Computed values

[PET-OMat-S (machine-learned potential)] GaTlSSe (space group #123): lowest zone-center optical phonon frequency (negative if imaginary) = -124.5 1/cm
[PBE+D3(BJ)] Al2AsSb (space group R3m): hole effective mass (harmonic mean over directions) = 0.203 m₀, polycrystalline shear modulus in the Voigt-Reuss-Hill approximation = 34.92 GPa, Hill-averaged Young's modulus = 87.88 GPa, elastic stiffness coefficient c11 = 112.7 GPa, elastic stiffness coefficient c12 = 36.58 GPa
[SevenNet-l3i5 (machine-learned potential)] Ca2CuFeO4 (space group P4/mmm), +3.6% biaxial strain in the (001) plane, other dimensions held: E_strain = 37.13 meV atom⁻¹, mean in-plane stress σ∥ (positive = tensile) = 12.64 GPa
[PET-OMAD-S (machine-learned potential)] InCo₂Sb (space group #12), (100) in-plane biaxial strain of -4.5%: mean atomic volume = 15.3 A^3/atom
[rev-vdW-DF2] B₂NAs (space group #187): lowest zone-center optical phonon frequency (negative if imaginary) = -274.5 1/cm
[MACE-MPA-0 (machine-learned potential)] AlInO₃ (space group #160) (remark: without LO-TO splitting): highest Γ-point phonon frequency = 620 1/cm
[PBE] B1 hafnium(III) nitride: mean atomic volume = 11.5 A^3/atom; vs measured: volume 11.53 Å³/atom (diffraction)
[LDA] 1T-hafnium(IV) selenide (space group #164), uniaxial strain ∥ [112̄0]: -1.6%: E_strain = 2.319 meV atom⁻¹, uniaxial stress (tension positive) = -1.845 GPa
[r2SCAN+rVV10] ordered Ge₁.₅Si₀.₅C (space group #156): ΔEf = 0.43 eV/atom
[r2SCAN] TiTa5Ru6 (space group P2/m), at 3 GPa: mean atomic volume = 15.4 A^3/atom
[PET-OMat-S (machine-learned potential)] In₂AgNi (space group #12): mean atomic volume = 20.4 A^3/atom
[HSE06@PBE] ordered HfSe₀.₇₅S₁.₂₅, 2D sheet, in-plane εxx = εyy = +2.4%: ionization energy = 6.54 eV
[PBEsol] half-Heusler yttrium platinum bismuth, uniaxial strain ∥ [001]: +0.8%: E_strain = 0.543 meV atom⁻¹, uniaxial stress (tension positive) = 0.914 GPa
[PET-MAD-S 1.6 (machine-learned potential)] TiSiC₂ (space group #156): mean atomic volume = 11.6 A^3/atom
[PET-MAD-S 1.6 (machine-learned potential)] ordered MoS₀.₅Se₁.₅, 2D sheet, uniaxial strain of +1% in the sheet plane, transverse to the shortest primitive vector: E_strain = 0.966 meV atom⁻¹, 2D uniaxial stress σ (positive in tension) = 1.000 N/m
[PBE+D3] zinc silicon nitride (space group #160), keeping the ZnGeN₂ lattice: lowest zone-center optical phonon frequency (negative if imaginary) = 171.3 1/cm
[SevenNet-0 (machine-learned potential)] AlTaO4 (space group C2/c), +0.75% biaxial strain in the (001) plane: mean atomic volume = 9.7 A^3/atom; vs measured: unstrained AlTaO4 (C2/m): volume 11.73 Å³/atom (diffraction)
[SevenNet-l3i5 (machine-learned potential)] ordered Sr₀.₅Ca₀.₅FeO₃ (space group #123), (100) in-plane biaxial strain of +3%: E_strain = 13.50 meV atom⁻¹, mean in-plane stress σ∥ (positive = tensile) = 6.098 GPa
[vdW-DF] AlB₂N₃ (space group #63), at p = 8 GPa: calculated Eg (direct) = 3.125 eV
[PBE] RuFe (space group #221), (001) in-plane biaxial strain of -1%: DOS near EF (about ±0.4 eV) = 0.946 states/eV per atom, largest local spin magnetic moment μ_spin = 2.500 Bohr magnetons
[PBEsol] Ga₂TaSc (space group #47): DOS near EF (about ±0.2 eV) = 0.617 states/eV per atom, Fermi-surface average of vF = 4.221 10⁵ m/s
[PBEsol] Ti₂Ta₂VZrC₆ (space group #156), (0001) in-plane biaxial strain of -1%: mean atomic volume = 10.4 A^3/atom
[PBE] ordered Hf₀.₅Ti₀.₅IrSi₂ (space group #6), (001) in-plane biaxial strain of +2%: DOS near EF (about ±0.2 eV) = 0.555 states/eV per atom
[r2SCAN] W₂Ta₄HfC₇ (space group #160), (0001) in-plane biaxial strain of +0.75%: mean atomic volume = 11.2 A^3/atom